DFT results

At the DFT-LDA level, NiIr3Co4 in C222 shows a net spin moment of 0.64 μ_B/atom. At the DFT (r2SCAN) level, La<sub>2</sub>O<sub>6</sub>PdZn in R-3 shows a lowest q = 0 optical phonon frequency ν<sub>opt</sub> (minus sign if imaginary) of 48.46 cm-1. At the DFT (r2SCAN) level, AgLiS in F-43m (using the LiAgSe cell parameters) shows a calculated bandgap of 0.84 eV. At the DFT (r2SCAN) level, AgGaSc in P6<sub>3</sub>/mmc shows a crystallographic density D<sub>x</sub> of 6.712 g/cm³, a mean distance to the closest neighbouring atom of 2.768 Å, a lattice constant a of 4.746 Å, a unit-cell edge length c of 5.644 Å and a ⟨d⟩ from the Ag site to its 14 NNs of 3.045 Å. According to DFT-LDA, Al4PN3 in P-43m has a cell volume per atom of 12.3 Å3/atom. When unstrained CdTe (F-43m) is measured, the band gap is 1.5 eV (bulk). According to mBJ, cinnabar-type cadmium telluride in P3<sub>1</sub>21 (+1% [1-100] uniaxial strain, lateral dimensions fixed) has a calculated direct band gap of 1.039 eV. At the SCAN level, GaLu<sub>3</sub>N<sub>6</sub>Y<sub>2</sub> in P-6m2 (remark: doubtful) shows an electron band mass of 0.35 m₀. According to DFT (PBEsol), In<sub>4</sub>Ni in Pm-3m has a lowest q = 0 optical phonon frequency ν<sub>opt</sub> (minus sign if imaginary) of 33.94 cm-1. At the optB88-vdW level, Ba<sub>2</sub>O<sub>5</sub>RbTa in Immm (remark: doubtful) shows a directional harmonic mean hole mass ⟨1/m<sub>h</sub>*⟩⁻¹ of 3.304 m₀. According to hybrid DFT (HSE06), As<sub>2</sub>NbSi<sub>2</sub>Ti in P4mm has a formation energy of -0.71 eV atom⁻¹. At the hybrid DFT (HSE06) level, Au<sub>2</sub>PRbTe<sub>4</sub> in I222 (remark: without LO-TO splitting) shows a highest Γ-point phonon frequency of 373 cm-1. At the HSE06+D3(BJ) level, Se<sub>6</sub>Sn<sub>2</sub>Ti in C2/m shows a calculated bandgap of 0.48 eV. At the hybrid DFT (HSE06) level, As<sub>4</sub>Bi<sub>4</sub>CdHg<sub>3</sub> in P3m1 shows a calculated bandgap of 0.00 eV. According to PET-OMAD-S+D3(BJ) (machine-learned potential), MgCu2In2S5 in Cm (+1.5% biaxial strain in the (010) plane) has a strain energy of 3.251 meV per atom and a mean biaxial stress (tension positive) of 1.698 GPa. According to DFT (r2SCAN), AuCa<sub>2</sub>P in Fm-3m has an electron band mass of 0.17 m₀. At the PBEsol+D3(BJ) level, CaGa3 in Pm-3m (remark: without LO-TO splitting) shows a highest Γ-point phonon frequency of 252 cm-1. At the DFT-LDA level, InAl2GaAsSb3 in Pm (remark: doubtful: it includes the strain energy of another functional's geometry) shows a formation energy of -0.15 eV atom⁻¹. According to rVV10, CoPS<sub>4</sub> in C2/m (remark: without LO-TO splitting) has a highest Γ-point phonon frequency of 450 cm-1. Experiment gives unstrained BaO2 (I4/mmm) a volume of 16.52 Å³/atom (diffraction). According to GAM, barium peroxide (BaO<sub>2</sub>) in Cmcm (-3.6% [010] uniaxial strain) has a cell volume per atom of 21.4 Å3/atom. At the PET-OMAD-S (machine-learned potential) level, CdPbSb<sub>2</sub> in I-42d shows a cell volume per atom of 35.7 Å3/atom. At the PET-OMat-S (machine-learned potential) level, InGa4PAs4 in R3m (remark: without LO-TO splitting) shows a highest Γ-point phonon frequency of 317 cm-1. According to DFT-LDA, Au<sub>2</sub>Ge<sub>2</sub>Y in I4/mmm (P = 3 GPa) has a cell volume per atom of 18.4 Å3/atom. At the SevenNet-0 (machine-learned potential) level, AsMgO<sub>3</sub> in R-3 (remark: without LO-TO splitting) shows a highest Γ-point phonon frequency of 556 cm-1. At the PET-MAD-S 1.6 (machine-learned potential) level, CuP<sub>2</sub>Sn in I-42d (remark: without LO-TO splitting) shows a highest Γ-point phonon frequency of 330 cm-1. At the optPBE-vdW level, W3Te4S2 in P1 shows a cell volume per atom of 24.8 Å3/atom. At the DFT (r2SCAN) level, W2SnP in P4mm shows a cell volume per atom of 16.6 Å3/atom. According to r²SCAN+SOC, Ag<sub>2</sub>CuMg in I4/mmm ((110) biaxial strain, ε = -2.4%) has a density of states N(E) averaged over approximately E<sub>F</sub> ± 0.2 eV of 0.280 states/eV per atom, a mean Fermi velocity ⟨v<sub>F</sub>⟩ of 12.60 10⁵ m/s, a strain energy of 8.348 meV per atom and a mean biaxial stress (tension positive) of -3.699 GPa. At the DFT (PBEsol) level, MgO<sub>3</sub>Zn<sub>2</sub> in I-4m2 ((001) biaxial strain, ε = +1%) shows a cell volume per atom of 11.8 Å3/atom. At the DFT-LDA level, V2Au in C2/m (-2.4% uniaxial strain along [001]) shows a density of states N(E) averaged over approximately E<sub>F</sub> ± 0.2 eV of 1.023 states/eV per atom. According to HISS+SOC, Pb<sub>5</sub>Se<sub>4</sub>Te in R-3m ((0001) biaxial strain, ε = -2%) has a calculated bandgap of 0.00 eV. At the hybrid DFT (HSE06) level, yttrium(III) selenide (Y<sub>2</sub>Se<sub>3</sub>) in C2/m (remark: without LO-TO splitting) shows a highest Γ-point phonon frequency of 227 cm-1. At the PET-MAD-S 1.6 (machine-learned potential) level, AlCu<sub>2</sub>La in R-3m shows a formation energy of -0.37 eV atom⁻¹.